HgZn2SeTe2 (I-4m2) / PET-OMat-S+D3(BJ) (machine-learned potential) / Hill shear modulus: 19.66 GPa / VRH-averaged elastic modulus E: 52.01 GPa / single-crystal elastic constant C11: 80.63 GPa / single-crystal elastic constant C12: 24.94 GPa / single-crystal elastic constant C13: 40.74 GPa / single-crystal elastic constant C33: 65.70 GPa
Au (Fm-3m), at 3 GPa / PET-OMAD-S (machine-learned potential) / Hill shear modulus: 21.14 GPa / VRH-averaged elastic modulus E: 60.98 GPa / single-crystal elastic constant C11: 194.4 GPa / single-crystal elastic constant C12: 167.7 GPa / single-crystal elastic constant C44: 28.77 GPa / Hill-averaged Poisson ratio: 0.443 [measured: Au (Fm-3m) at ambient pressure: shear modulus = 28 GPa (hard), Young's modulus = 80 GPa, C12 = 163 GPa (single crystal, 300 K), C44 = 41.5 GPa (single crystal), Poisson's ratio = 0.422 (polycrystal, 291 K, worked); Au (fcc, Fm-3m) at ambient pressure: C11 = 192.5 GPa (single crystal, 300 K)]